When K2Li4Mn2O5 in P21/c is calculated with PBE+U, the total magnetic moment per atom is 0.00 Bohr magnetons per atom.

When a free-standing 2D crystal of CdNi2Br6 (uniaxial strain of +1% in the sheet plane, transverse to the shortest primitive vector) is calculated with DFT (LDA), the total magnetic moment per atom is 0.44 Bohr magnetons per atom.

We ran PBE+U on FeLa2BiO6 in R-3 (under uniaxial strain of +1.6% in the [1-100] direction) and found that its total magnetic moment per atom is 0.50 Bohr magnetons per atom.

When WCo2 in P-3m1 is calculated with PW91, the total magnetic moment per atom is 0.75 Bohr magnetons per atom.

We ran DFT-r2SCAN on AgFe2Co3O8 in R3m and found that its total magnetic moment per atom is 0.00 Bohr magnetons per atom.

When Ag3CuCo2Sn2 in Amm2 is calculated with DFT (LDA), the total magnetic moment per atom is 0.24 Bohr magnetons per atom.

When CaY2CrO6 in R-3 is calculated with revPBE, the total magnetic moment per atom is 0.20 Bohr magnetons per atom.

When FePt3Ni2 in P2/m ((001)-plane biaxial strain: -0.8%) is calculated with DFT-PBEsol, the total magnetic moment per atom is 0.86 Bohr magnetons per atom.

We ran WC on FeCl2 in C2/m (uniaxial [010] strain of +1.5%, laterally clamped) (remark: not the ground state) and found that its total magnetic moment per atom is 0.00 Bohr magnetons per atom. As measured, unstrained FeCl2 (R-3m) has a saturation moment per atom of 1.467 μB (single crystal, in a saturating field, 4.2 K, saturation magnetisation above the metamagnetic transition).

We ran PBE+U on RbK3VO4 in P-1 and found that its total magnetic moment per atom is 0.11 Bohr magnetons per atom.

We ran DFT-PBE on Fe2Pt3Co3 in P4mm and found that its total magnetic moment per atom is 1.46 Bohr magnetons per atom.

We ran DFT-PBE on L12 Fe3Pt and found that its total magnetic moment per atom is 2.13 Bohr magnetons per atom. Measurements on Fe3Pt (Pm-3m) find a saturation moment per atom of 2.2 μB (Cu3Au (L1_2) type, ordered, extrapolated to 0 K, magnetization).